Calculated properties

Q: What does optPBE-vdW give for TiAu5As (space group P4/mmm, tetragonal)?
A: The electronic DOS in a window of about ±0.2 eV centered on the Fermi energy is 0.660 states/eV per atom, the spin polarization near the Fermi level is 2.15 % and the largest local magnetic moment (spin contribution) is 0.520 μB.

Measurements on unstrained SnSe2 (trigonal, P-3m1) find a density of 6.01 g/cm³.
Task: estimate the HSE06+D3 result for SnSe2 (tin(IV) selenide) (space group R-3m, rhombohedral) (+2% [11-20] uniaxial strain).
Answer: unit-cell edge length c 19.34 Å, ρ_calc 5.580 g/cm³, average nearest-neighbor distance ⟨d_NN⟩ 2.684 Å, minimum first-shell coordination distance d_min of Se 2.684 Å, largest Se–ligand distance in the first coordination shell 2.717 Å and strain averaged over the two transverse directions -0.531 %

In experiments on Al (Fm-3m), the bulk modulus is 70 GPa (typical value).
Task: estimate the DFT (r2SCAN) result for Al (aluminium) (space group Fm-3m, cubic).
Answer: bulk modulus 93 GPa

Task: estimate the hybrid DFT (HSE06) result for Sc2Sn (space group P4/nmm).
Answer: electronic DOS in a window of about ±0.2 eV centered on the Fermi energy 0.287 states/eV per atom

Task: estimate the HSE12s result for Sn3Te4 (space group R-3m, rhombohedral) (in the unit cell of Pt3Te4).
Answer: electronic DOS in a window of about ±0.2 eV centered on the Fermi energy 0.231 states/eV per atom

Task: estimate the PET-OMAD-S (machine-learned potential) result for In5N2Sb3 (space group Imm2) (+1.6% uniaxial strain along [010]).
Answer: mean atomic volume 23.2 Å³/atom

Task: estimate the DFT-PBEsol result for Ba2NiSi3 (space group P-62m).
Answer: ΔH_f -0.55 eV per atom

Measurements on AgGaP2Se6 (P-31c) find a volume of 23.44 Å³/atom (diffraction).
Task: estimate the rev-vdW-DF2 result for AgGaP2Se6 (space group P-31c).
Answer: mean atomic volume 23.6 Å³/atom